Volume, by material and method

γ2-AuZn3: expt.: 15.43 Å³/atom (diffraction) | calculated: r2SCAN 15.12 Å³/atom
TiPt8 (I4/mmm): expt.: 14.96 Å³/atom (diffraction) | calculated: CHGNet 0.3.0 (machine-learned potential) 15.56 Å³/atom; PBE 15.48 Å³/atom; PBEsol 14.89 Å³/atom; PET-OMat-S (machine-learned potential) 15.45 Å³/atom; r2SCAN 15.15 Å³/atom
Cu3(SeO3)2Cl2 (C2/m): expt.: 15.19 Å³/atom (292 K, diffraction) | calculated: r2SCAN+rVV10 15 Å³/atom; r2SCAN+U+rVV10 14.95 Å³/atom
Nd2O3 (Ia-3): expt.: 16.97 Å³/atom (diffraction) | calculated: HSE06 17.18 Å³/atom; r2SCAN0 17.11 Å³/atom; r2SCAN 17.28 Å³/atom; r2SCANh 17.21 Å³/atom
CsAg3Se2 (C2/m): expt.: 26.02 Å³/atom (diffraction) | calculated: CHGNet 0.3.0 (machine-learned potential) 27.46 Å³/atom; PBEsol 24.96 Å³/atom; r2SCAN 26.45 Å³/atom; PBE 27.18 Å³/atom; HSE06 27 Å³/atom
C14H8N2O8 (P-1): expt.: 10.32 Å³/atom (296 K, diffraction) | calculated: r2SCAN+rVV10 9.68 Å³/atom
vacancy-ordered double perovskite K2TiCl6 (Fm-3m): expt.: 26.08 Å³/atom (diffraction) | calculated: HSE06 27.45 Å³/atom; PBEsol 25.47 Å³/atom; PBE 27.91 Å³/atom; r2SCAN 26.29 Å³/atom; LDA 23.09 Å³/atom
AgNpO2(SeO3) (P-1): expt.: 14.67 Å³/atom (193 K, diffraction) | calculated: r2SCAN 14.86 Å³/atom; r2SCAN+U 14.89 Å³/atom
C4H4FN3O (P21/c): expt.: 9.46 Å³/atom (150 K, diffraction) | calculated: r2SCAN+D3(BJ) 9.186 Å³/atom; r2SCAN+rVV10 9.05 Å³/atom; HSE06+D3 9.418 Å³/atom; MACE-MPA-0+D3(BJ) (machine-learned potential) 10.05 Å³/atom; rVV10 9.323 Å³/atom
C14H18Br2N2S2 (P-1): expt.: 11.25 Å³/atom (291 K, diffraction) | calculated: r2SCAN+rVV10 10.43 Å³/atom
C28H20N2O4 (C2/c): expt.: 9.51 Å³/atom (123 K, diffraction) | calculated: PET-OMat-S+D3(BJ) (machine-learned potential) 9.425 Å³/atom; r2SCAN+D3(BJ) 9.263 Å³/atom; HSE06+D3(BJ) 9.403 Å³/atom; rVV10 9.298 Å³/atom
K2LiBO3 (C2): expt.: 13.66 Å³/atom (diffraction) | calculated: HSE06 13.71 Å³/atom; r2SCAN 13.48 Å³/atom; the RPA on the volume (on PBEsol's orbitals) 13.59 Å³/atom; PBE 14.12 Å³/atom
HfNiGa2 (I4mm): expt.: 15.16 Å³/atom (diffraction) | calculated: r2SCAN 14.96 Å³/atom
PbGa2O4 (Ama2): expt.: 15.07 Å³/atom (diffraction) | calculated: PBE 15.86 Å³/atom; LDA 14.52 Å³/atom; PBEsol 15.05 Å³/atom; r2SCAN 15.15 Å³/atom; HSE06 15.37 Å³/atom
BaC2O4·H2O (C2/m): expt.: 11.55 Å³/atom (293 K, diffraction) | calculated: the RPA on the volume (on r2SCAN's orbitals) 11.59 Å³/atom; PBE 12.25 Å³/atom; r2SCAN 11.7 Å³/atom; HSE06 11.97 Å³/atom; r2SCAN+rVV10 11.41 Å³/atom
YRu4B4 (I41/acd): expt.: 11.56 Å³/atom (diffraction) | calculated: r2SCAN 11.55 Å³/atom